Er₂CdS₄ (No. 227) / PBE0 (remark: 4f levels left out) / calculated least direct gap: 2.78 eV; vs experiment: optical gap = 1.8 eV (spinel, approximate, optical absorption)
spinel MnFe₂O₄ (No. 227) / GGA-PBEsol / energy of formation: -1.33 eV/atom; vs experiment: formation enthalpy = -1230 kJ/mol, or -1.82 eV/atom (298 K, thermochemical tables)